DFT results

DFT (PBEsol) predicts that tetragonal SrCaCd2O4 (P4/mmm) has a volume per atom of 15 Å³ per atom.
DFT (PBEsol) gives rhombohedral Ti2NbVN4 (R3m) ((10-10) biaxial strain, ε = +1.5%) a volume per atom of 10 Å³ per atom.
CHGNet 0.3.0 (machine-learned potential) gives A-type Y2O3 (P-3m1) (+2% biaxial strain in the (10-10) plane) a volume per atom of 14 Å³ per atom. When unstrained Y2O3 (Ia-3) is measured, the volume is 14.89 Å³/atom (diffraction).
DFT-LDA predicts that Y3ScCu4 (Im-3m) (+1.5% biaxial strain in the (001) plane) has a volume per atom of 19 Å³ per atom.
PET-OMat-S (machine-learned potential) gives orthorhombic La3Ru4Fe4B6 (Fmm2) a volume per atom of 13 Å³ per atom.
MEAM (force field) gives tetragonal Mn2FeCo (P4mm) ((110) biaxial strain, ε = -0.75%) a volume per atom of 12 Å³ per atom.
DFT (PBE) gives orthorhombic Ag3Ga3Sn2 (Pmm2) a volume per atom of 21 Å³ per atom.
PET-OMat-S (machine-learned potential) predicts that monoclinic MnFe2CoPd2 (P2/m) has a volume per atom of 14 Å³ per atom.
PET-OMAD-S (machine-learned potential) gives trigonal Ti2W2AlC3 (P3m1) (-1% uniaxial strain parallel to [0001]) a volume per atom of 12 Å³ per atom.
DFT (PBEsol) gives cubic Fe3NiP (Pm-3m) a volume per atom of 14 Å³ per atom.
SevenNet-0 (machine-learned potential) gives orthorhombic FeNiF4 (Cmmm) a volume per atom of 12 Å³ per atom.
PET-OMat-S (machine-learned potential) gives rhombohedral VAl3O6 (R3) ((0001) biaxial strain, ε = -2%) a volume per atom of 9 Å³ per atom.
DFT (PBEsol) gives rhombohedral Li5PCl2 (R-3m) (pressure: 6 GPa) a volume per atom of 15 Å³ per atom.
MACE-MPA-0 (machine-learned potential) predicts that rhombohedral CrAl3O6 (R3) has a volume per atom of 9 Å³ per atom.
PET-OMat-S (machine-learned potential) gives olivine iron phosphate (remark: not the ground state) a volume per atom of 11 Å³ per atom. Measurements on FePO4 (Pnma) find a volume of 11.32 Å³/atom (diffraction).
PET-OMAD-S (machine-learned potential) predicts that orthorhombic GeHfO3 (Amm2) (pressure: 3 GPa) has a volume per atom of 13 Å³ per atom.